Computed values

In experiments on ScAl3C3 (P63/mmc), the volume is 11.68 Å³/atom (diffraction). When ScAl3C3 (P63/mmc) is calculated with DFT (r2SCAN), the atomic volume is 11.6 Å^3/atom. We ran DFT (r2SCAN) on ordered Zr0.2Ti0.8N (Immm, orthorhombic) (+1% equibiaxial strain in (001)) and found that its atomic volume is 10.2 Å^3/atom. We ran PBE+D3(BJ) on InGa2Sb3 (Imm2, orthorhombic) (-2% equibiaxial strain in (001)) and found that its atomic volume is 30.5 Å^3/atom. When AgLaO2 (I4_1/amd, tetragonal) is calculated with DFT (r2SCAN), the atomic volume is 16.7 Å^3/atom. When spinel nickel germanate (+0.8% equibiaxial strain in (001)) is calculated with rigid-ion Morse (force field), the atomic volume is 10.2 Å^3/atom. In experiments on unstrained Ti2Ga (P63/mmc), the volume is 16.15 Å³/atom (diffraction). We ran DFT (PBEsol) on Ti2Ga (P6_3/mmc, hexagonal) (+2% uniaxial strain parallel to [11-20]) and found that its atomic volume is 15.8 Å^3/atom. When Ba2SnTiO6 (P4/mmm, tetragonal) (-0.5% equibiaxial strain in (110)) is calculated with DFT (PBEsol), the atomic volume is 13.2 Å^3/atom. We ran EAM (force field) on TiTa (Cmmm, orthorhombic) (-0.5% equibiaxial strain in (010)) and found that its atomic volume is 17.8 Å^3/atom.